Calculated properties

[r²SCAN] Mn₂NiAl₃ in No. 123, (110) slab, 3.9-Å-thick slab: magnetic moment = 1.30 μB/atom
[r2SCAN+SOC] HgInPSe in No. 160, (112̄0) slab, 12.6-Å-thick slab (remark: doubtful: it includes the strain energy of another functional's geometry): surface energy = 0.43 J/m2
[r²SCAN] V₂MoPd in No. 123, (110) slab, 6.5-Å-thick slab: mean distance to the nearest neighbour = 2.548 Å, distance between the film's outermost nuclei = 4.263 Å, shortest distance between two atoms = 2.521 Å
[r²SCAN] Y₃PO₃ in No. 2, neutral O monovacancy (V_O) (site 3 of 3), 28-atom simulation cell: mean outward shift of the defect site's first shell of neighbours = 0.058 Å, largest shift of a host atom = 0.132 Å
[HSE06] Y₃Ag₈ in No. 12, (001) slab, 10.9-Å-thick slab: density of states within about 0.2 eV of the Fermi level = 0.395 states/eV per atom
[HSE06] Zr₄Al in No. 87, (110) slab, 19.8-Å-thick slab: density of states within about 0.2 eV of the Fermi level = 1.006 states/eV per atom
[r²SCAN] AgCu₂Sn₄ in No. 166, (101̄1) slab, 3.7-Å-thick slab: work function = 4.37 eV
[LDA] In₇P₃As₄ in No. 146, Te at the As position (Te_As) (site 2 of 2), 1 of 8 replaced: theoretical gap between filled and empty levels = 0.000 eV
[HSE06] double perovskite LiLa₂NbO₆, (010) slab, 11.5-Å-thick slab: theoretical smallest direct gap = 4.844 eV
[PBEsol] TiTa2Fe3 in P4/mmm, Ru substituting for Fe (14-fold site), 1 in 12: substitution energy = -0.41 eV
[PBEsol+DMFT] V3S4 in P63/m: largest lasting moment of a d shell in the paramagnet = 0.441 μB, largest instantaneous moment of a d shell = 1.889 μB
[r²SCAN] LiCaSb in No. 62: volume = 24.6 Å³/atom
[r2SCAN+SOC] HfPtCuIn in No. 216, (110) slab, 9.1-Å-thick slab (remark: doubtful): density of states within about 0.2 eV of the Fermi level = 0.486 states/eV per atom
[PBEsol] Y₅Bi₄Te in No. 87: density of states within about 0.2 eV of the Fermi level = 0.225 states/eV per atom, shear modulus (Hill average) = 35.03 GPa, Young's modulus (Hill average) = 88.31 GPa, elastic constant C11 = 135.7 GPa, elastic constant C12 = 32.50 GPa, elastic constant C13 = 15.39 GPa
[AM05] In₃Ga₃B₂As₈ in No. 6: theoretical gap between filled and empty levels = 0.035 eV
[HSE06] Nb4O5 in P42/nmc, (001) surface, 4.8 Å film (remark: doubtful: it includes the strain energy of another functional's geometry): surface energy = 2.10 J/m2
[PBEsol] Ca₂Cu₂Ga, (100)-cut slab, roughly 8 Å in thickness, outermost Ca sites occupied by Ba: mean distance to the nearest neighbour = 2.656 Å, height between the outermost atoms = 7.545 Å, distance from a replaced site to the nearest atom of the rest of the film = 3.054 Å
[LDA] W₃VS₄Se₄ in No. 156, neutral Se monovacancy (v_Se) (site 3 of 4), 36-atom supercell, referenced to the pure elements (remark: doubtful: it includes the strain energy of another functional's geometry): formation energy = 3.01 eV
[HSE06] W2SSe3 in Imm2, neutral Se vacancy (site 3 of 3), 24-atom cell: theoretical widest gap near the Fermi level = 1.104 eV, theoretical gap between filled and empty levels = 1.104 eV
[HSEsol] LaZn₅Ga₇ in No. 5, neutral La-on-Ga antisite defect (La_Ga) (next to 7 Ga, 1 La and 6 Zn), 26-atom simulation cell: density of states within about 0.4 eV of the Fermi level = 0.326 states/eV per atom
[PBEsol] Cu2SiS3 in Cmc21, (100) surface, 10.8 Å film: theoretical smallest direct gap = 1.825 eV [experiment: bulk Cu2SiS3 (Cc): band gap 2.56 eV (powder)]
[PBEsol] TaRh in No. 123, (101) slab, 13.7-Å-thick slab: surface energy = 2.57 J/m2
[HISS+SOC] Ca₂AuGa in No. 123: density of states within about 0.2 eV of the Fermi level = 0.411 states/eV per atom
[r2SCAN+SOC] PdZrSb₂ in No. 129, (100) slab, 4.2-Å-thick slab: work function = 4.17 eV